Simulation summary

Compound & Space group & Case & Functional & Remark & Result & experiment \\
\hline
ZnHg5Se2Te4 & Cm, #8 & at a pressure of 2 GPa & HISS & - & computed smallest direct gap 0.365 eV & - \\
BaCu2O2 & I41/amd, #141 & at a pressure of 3 GPa & B3LYP & - & computed smallest direct gap 3.213 eV & - \\
Ga2SeTe2 & Cc, #9 & -0.5% equibiaxial strain in (010) & evGW0@r²SCAN & - & computed smallest direct gap 2.281 eV & unstrained Ga2SeTe2 (defect zincblende with ordered vacancy planes, F-43m): band gap 1.22 eV (optical transmission and reflectance) \\
Tl3TeBr & C2/m, #12 & +3% equibiaxial strain in (100), other strain components zero & GW (G₀W₀@HSE06) & - & computed smallest direct gap 1.392 eV & - \\
HfTi4S10 & C2/m, #12 & - & PBEsol0 & - & computed smallest direct gap 1.527 eV & - \\
Ca2Pb3Bi2O2 & P-4m2 & - & HSE06 & doubtful & computed smallest direct gap 0.837 eV & - \\
Ga2AlP2N & I-4m2 & - & GW (G₀W₀@r²SCAN) & - & computed smallest direct gap 1.668 eV & - \\
K2SrSnTe4 & I-42m, #121 & +1.5% axial strain along [100] at fixed cross-section & HSE06 & - & computed smallest direct gap 1.770 eV & - \\
Ga4Se3S5 & P1, #1 & +2.4% equibiaxial strain in (001) & DD-RSH-CAM & - & computed smallest direct gap 2.208 eV & - \\
K2HSCl & P21/m & on the lattice of K2HSBr & HSE06 & - & computed smallest direct gap 4.487 eV & - \\
InAuI2 & C2/m, #12 & under uniaxial strain of -1% in the [100] direction & LMBJ & - & computed smallest direct gap 1.417 eV & - \\
InAl2N3 & P-3m1, #164 & under uniaxial strain of +0.8% in the [11-20] direction & HSE12 & - & computed smallest direct gap 4.566 eV & - \\
Li3BrICl & Cc & -1.5% biaxial strain in the (100) plane & PBEsol & - & computed smallest direct gap 4.307 eV & - \\
BaCaBi2O4I2 & Amm2, #38 & +3% equibiaxial strain in (001), other strain components zero & LDA & - & computed smallest direct gap 2.802 eV & - \\
LaLu3O6 & Pmn21 & +2% biaxial strain in the (100) plane & r²SCAN+SOC & - & computed smallest direct gap 2.913 eV & - \\
normal spinel Mg2TiO4 & Fd-3m & - & DD-r²SCANH & - & computed smallest direct gap 7.668 eV & - \\
Li2CdGeBr6 & R3 & - & HISS & - & computed smallest direct gap 4.038 eV & - \\
ScTaN2O & Pmc21, #26 & keeping the YTaN2O lattice & MN12-SX & - & computed smallest direct gap 2.919 eV & - \\
KBeSb & P-6m2, #187 & - & GW (G₀W₀@r²SCAN) & - & computed smallest direct gap 2.139 eV & - \\
BeCd2Zn5Se8 & R3m & - & r²SCAN0+SOC & - & computed smallest direct gap 2.759 eV & - \\
ScGaN2 & P4/nmm, #129 & keeping the ScInN2 lattice & HSE06 & - & computed smallest direct gap 1.870 eV & - \\
wurtzite cadmium selenide & P63mc, #186 & under uniaxial strain of +2% in the [1-100] direction & M05-2X & - & computed smallest direct gap 3.788 eV & unstrained CdSe (P63mc): band gap 1.7 eV (300 K) \\
Al3P2As & I-4m2 & +1% biaxial strain in the (001) plane & HSE06 & - & computed smallest direct gap 2.582 eV; energy relative to the unstrained cell 1.655 meV/atom; mean in-plane stress, positive in tension 1.294 GPa & - \\
BaCaS2 & R-3m, #166 & - & HSE06 & - & computed smallest direct gap 3.578 eV & - \\